First-principles data

At the WC level, Hf2Zr2CN3 (R3m) (+3% uniaxial strain along [0001]) shows a mean density of states in a window of roughly ±0.2 eV centred on E_F of 0.275 states/eV per atom.
According to RPBE, TiAl (P-6m2) (at 4 GPa) has a mean density of states in a window of roughly ±0.2 eV centred on E_F of 1.256 states/eV per atom and an average v_F of 2.931 10⁵ m/s.
At the LDA (VWN) level, intermetallic Pd₇Cu₃ (C2) shows a mean density of states in a window of roughly ±0.2 eV centred on E_F of 1.281 states/eV per atom.
At the revPBE level, the tin platinum telluride SnPt₂Te₆ (P3̄m1) shows a mean density of states in a window of roughly ±0.2 eV centred on E_F of 0.447 states/eV per atom.
At the PBEsol level, Ti₄CN₃ (Pm3̄m) (keeping the Zr₄CN₃ lattice) shows a mean density of states in a window of roughly ±0.2 eV centred on E_F of 0.513 states/eV per atom.
At the BLYP level, LiIrAu (Imma) (-1.2% uniaxial strain along [100]) shows a mean density of states in a window of roughly ±0.2 eV centred on E_F of 0.375 states/eV per atom.
At the PBE level, B1 SiC shows a mean density of states in a window of roughly ±0.2 eV centred on E_F of 0.152 states/eV per atom, an average v_F of 4.975 10⁵ m/s, a Voigt–Reuss–Hill shear modulus of 197.7 GPa, a VRH Young's modulus of 462.8 GPa, a C11 of 380.9 GPa and a C12 of 160.6 GPa. As measured, SiC (α (6H), P63mc) has a Young's modulus of 450 GPa. As measured, SiC (α, P63mc) has a shear modulus of 165 GPa.
At the PBE level, zinc-blende NbN (F-43m) shows a mean density of states in a window of roughly ±0.2 eV centred on E_F of 0.693 states/eV per atom, an average v_F of 3.721 10⁵ m/s, a Voigt–Reuss–Hill shear modulus of 28.57 GPa, a VRH Young's modulus of 82.28 GPa, an energy relative to the WC-type phase of 420.4 meV/atom and a Hill-averaged Poisson ratio of 0.440. As measured, NbN (hexagonal epsilon-NbN, P63/mmc) has a shear modulus of 200.5 GPa (ceramic, 300 K, ultrasonic interferometry) and a Poisson's ratio of 0.272 (ceramic, 300 K, ultrasonic interferometry). As measured, NbN (ε, hexagonal, P63/mmc) has a Young's modulus of 480 GPa.
According to LDA, Ta2NbW3 (Cmmm) has a mean density of states in a window of roughly ±0.2 eV centred on E_F of 0.718 states/eV per atom.
At the WC level, Mg2Co3Cu3C2 (P-4m2) shows a mean density of states in a window of roughly ±0.2 eV centred on E_F of 0.604 states/eV per atom.
At the LDA level, NbYSe₂Te₂ (P6̄m2) shows a mean density of states in a window of roughly ±0.2 eV centred on E_F of 0.860 states/eV per atom.
At the PBE level, the magnesium zirconium osmium carbide MgZrOs₂C₄ (P4mm) shows a mean density of states in a window of roughly ±0.2 eV centred on E_F of 0.511 states/eV per atom.
According to PBEsol, AlSb (I-4m2) has a mean density of states in a window of roughly ±0.2 eV centred on E_F of 0.388 states/eV per atom, an average v_F of 11.66 10⁵ m/s and a relative energy vs. the wurtzite polymorph of 160.3 meV/atom.
At the r²SCAN level, intermetallic Mn₂NiHgAl₄ (Pmmm) shows a mean density of states in a window of roughly ±0.2 eV centred on E_F of 0.395 states/eV per atom, a spin polarisation near the Fermi level of -14.54 % and a largest local magnetic moment (spin contribution) of 3.138 μ_B.
According to AM05, intermetallic ScPdZn (Cmcm) has a mean density of states in a window of roughly ±0.2 eV centred on E_F of 0.595 states/eV per atom.
According to PBEsol, Cu3Au-type Pt₃V has a mean density of states in a window of roughly ±0.2 eV centred on E_F of 1.070 states/eV per atom, an average v_F of 2.665 10⁵ m/s, a spin polarisation near the Fermi level of 73.11 %, a largest local magnetic moment (spin contribution) of 1.377 μ_B, an isotropically averaged Drude plasma energy of 4.549 eV and a ⟨ρλ⟩ (orientational average) of 8.557 10⁻¹⁶ Ω m². When Pt3V (phase not stated) is measured, the ordered moment is 1 μB (for V, 1.7 K, atomically ordered).